Simulation summary

Crystal & Symmetry & Case & observed & Functional & Remark & Result \\
\hline
InSbSeTe2 & - & sheet & - & HSE06 hybrid DFT & doubtful & conduction band minimum below the vacuum level 4.69 eV \\
LaYSc2O6 & P-3m1 & -1.5% biaxial strain in the (0001) plane & - & MACE-MPA-0 (machine-learned potential) & - & elastic strain energy 4.554 meV per atom; average in-plane normal stress (+ tensile, − compressive) -3.370 GPa \\
SrBaTi2O6 & P4/mmm & +2% biaxial strain in the (001) plane & - & DFT (PBEsol) & - & lattice parameter along the a axis 4.010 angstrom; c 7.764 angstrom; crystal density 5.542 g/cm³; average nearest-neighbor distance ⟨dNN⟩ 2.130 angstrom; shortest Ba–neighbor distance in the first coordination shell 2.832 angstrom; maximum first-shell bond length around barium 2.836 angstrom \\
KNaZn2F6 & Fm-3m & -3% uniaxial strain along [001] & - & PW91 & doubtful & direction-averaged hole mass mh (harmonic mean) 1.108 m_e \\
Ni3Al4 & Cm & - & - & DFT (PBEsol) & - & formation enthalpy -0.45 eV per atom \\
orthorhombic ordered Ta0.75Nb0.25W0.25Mo0.75 & Cmm2 & biaxial ε∥ = -0.5%, (001) plane & - & AM05 & - & calculated energy gap 0.00 eV \\
orthorhombic KYIn2P2 & Pmm2 & P = 3 GPa & - & DFT-LDA & - & DOS within ~0.2 eV of EF 0.343 states/eV per atom \\
CuPt-ordered GaP0.5As0.5 & - & - & GaP0.5As0.5 (alloy, F-43m): smallest direct gap = 2.04 eV (polycrystal, 1e+17 carriers per cm³, 300 K, electroreflectance) & HSEsol & - & calculated lowest direct band-gap energy E_dir 1.506 eV \\
orthorhombic CoO & Cmc2_1 & - & CoO (Fm-3m): volume = 9.68 Å³/atom (diffraction) & MACE-MPA-0 (machine-learned potential) & doubtful: it relaxed to a cell whose proportions differ from the given one's by over 8% & volume per atom 12.4 Å^3/atom \\
tetragonal RuO2 & P4_2/mnm & biaxial ε∥ = -2.4%, (001) plane & unstrained RuO2 (P42/mnm): volume = 10.45 Å³/atom (diffraction) & GFN1-xTB (tight binding) & - & volume per atom 10.2 Å^3/atom \\
monoclinic Sn3PtS6Se2 & Cm & - & - & PBE+D3(BJ) & - & direction-averaged hole mass mh (harmonic mean) 0.575 m_e \\
rhombohedral TaNb3CB3 & R3m & - & - & DFT (PBEsol) & doubtful: it includes the strain energy of another functional's geometry & formation enthalpy -0.69 eV per atom \\